Calculated properties

According to r²SCAN, a film with its surfaces parallel to the (10-10) planes of GaAl5N6 (about 9 Å thick ({11-20} on the underlying hexagonal axes), with In for the outermost Al) has a valence band maximum below the vacuum level of 5.17 eV.
At the GGA-PBEsol level, the (100) face of InSc2YN4 [I-4m2, no. 119] (6.9 Å film) shows a valence band maximum below the vacuum level of 3.76 eV.
At the LDA level, the (010) face of SnSiO4 [Cmmm, no. 65] (9.7 Å film) shows a valence band maximum below the vacuum level of 7.45 eV.
According to HSE, a sheet of alpha-GeSe [Pnma] (1 layer) has a valence band maximum below the vacuum level of 4.73 eV. Measurements on GeSe (orthorhombic (GeS-type, Pnma)) find an ionisation energy of 5.47 eV (photoemission).
According to PW91, the (110) face of CdMgO2 [P4/mmm, no. 123] (6.9 Å film) has a valence band maximum below the vacuum level of 4.33 eV.
According to revPBE, the (0001) surface of alpha-Ga2O3 [R-3c] (6.8 Å film) has a valence band maximum below the vacuum level of 6.93 eV.
At the r²SCAN level, the (100) face of HInO2 [Pmn2_1, no. 31] (6.7 Å film) shows a valence band maximum below the vacuum level of 6.91 eV.
At the GGA-PBEsol level, the (11-20) face of Zn2SSe [R3m, no. 160] (5.8 Å film) shows a valence band maximum below the vacuum level of 5.81 eV.
At the RPBE+D3 level, a 2D sheet of Al2SeS [P-3m1, no. 164] (3 layers) (remark: doubtful) shows a valence band maximum below the vacuum level of 5.31 eV.
At the GGA-PBEsol level, the (0001) face of AlGaO3 [R-3, no. 148] (13.3 Å film) shows a valence band maximum below the vacuum level of 6.65 eV.
At the LDA level, the (110) face of Ge2N2O [Cmc2_1, no. 36] (19.7 Å film) shows a valence band maximum below the vacuum level of 6.73 eV.
At the r²SCAN level, the (11-20) face of Ga4P2AsSb [R3m, no. 160] (8.0 Å film) shows a valence band maximum below the vacuum level of 5.18 eV.
According to PBE+D3(BJ), a 2D sheet of In2SeS [R3m, no. 160] (4 layers) (remark: doubtful) has a valence band maximum below the vacuum level of 5.89 eV.
According to RPBE, a 2D sheet of NiCoBr4 [P2/m, no. 10] (2 layers) has a valence band maximum below the vacuum level of 5.77 eV.
At the GGA-PBE level, a sheet of Pt4SeS7 (remark: doubtful) shows a valence band maximum below the vacuum level of 6.32 eV.
According to GGA-PBE, the (11-20) face of AlGa3P3As [R3m, no. 160] (5.8 Å film) has a valence band maximum below the vacuum level of 5.28 eV.
According to revPBE+D3(BJ), the (100) face of In3PAsSb [Imm2, no. 44] (4.4 Å film) has a valence band maximum below the vacuum level of 4.55 eV.
According to rev-vdW-DF2, a sheet of CaSnF2I2 [P4mm] (1 layer) (remark: doubtful) has a valence band maximum below the vacuum level of 6.02 eV.
According to HSE06@PBE, the (11-20) face of HfSiC2 [R3m, no. 160] (6.6 Å film) has a valence band maximum below the vacuum level of 4.18 eV.
At the r²SCAN level, the (001) face of hafnium titanate (HfTiO4) [C2/m, no. 12] (21.6 Å film) shows a valence band maximum below the vacuum level of 6.46 eV.
According to GGA-PBE, a 2D sheet of alpha-molybdic anhydride [Pnma, no. 62] (2 layers) has a valence band maximum below the vacuum level of 8.09 eV. As measured, MoO3 (Pnma) has an ionisation energy of 9.5 eV.
According to GGA-PBE, the neutral V_{Al} defect in a sheet of Al2BN3 (24-atom cell) has a valence band maximum below the vacuum level of 5.25 eV.
At the PBE+D3(BJ) level, a 2D sheet of monoclinic indium(II) selenide (4 layers) shows a valence band maximum below the vacuum level of 5.42 eV.
At the LDA level, the (010) face of ZnMg4O5 [Immm, no. 71] (4.2 Å film) shows a valence band maximum below the vacuum level of 5.22 eV.